Simulation summary

Ti₃Rh (001) in Cmcm, 17.5 Å film
functional: rev-vdW-DF2
work function: 4.4 eV

Ta3PdPt2 in P4/mmm
functional: r2SCAN
lattice constant a: 2.801 Å
lattice constant c: 12.31 Å
density: 17.86 g/cm³
mean distance to the nearest neighbour: 2.801 Å
mean distance from Pd to its 12 nearest neighbours: 2.836 Å

VRh in P4/mmm, Nb replacing Rh, 1 in 16
functional: vdW-DF-cx
density of states within about 0.4 eV of the Fermi level: 1.038 states/eV per atom

In₇As₂Sb₅ in P1, neutral As antisite on the Sb site (site 3 of 5), 42-atom cell, from the pure elements
functional: TM
remark: doubtful: it includes the strain energy of another functional's geometry
formation energy: -0.2 eV

SrAg₆Zn₆ in C2/m
functional: r2SCAN
lattice constant a: 10.67 Å
lattice constant b: 9.272 Å
lattice constant c: 5.155 Å

La2Zn5Sn in P21/m, Ba substituting for La (15-fold site), 1 in 8
functional: r2SCAN+rVV10
substitution energy: 1.4 eV

alpha-Li2IrO3 in C2/m, (010) surface, 4.2 Å film
functional: HSE06
calculated band gap: 0.0 eV
lab value: bulk Li2IrO3 (C2/m): band gap = 0.34 eV (optical conductivity onset)

La₂CoPdC in P4/mmm, Ag replacing Pd, 1 in 6
functional: r2SCAN
substitution energy: 0.9 eV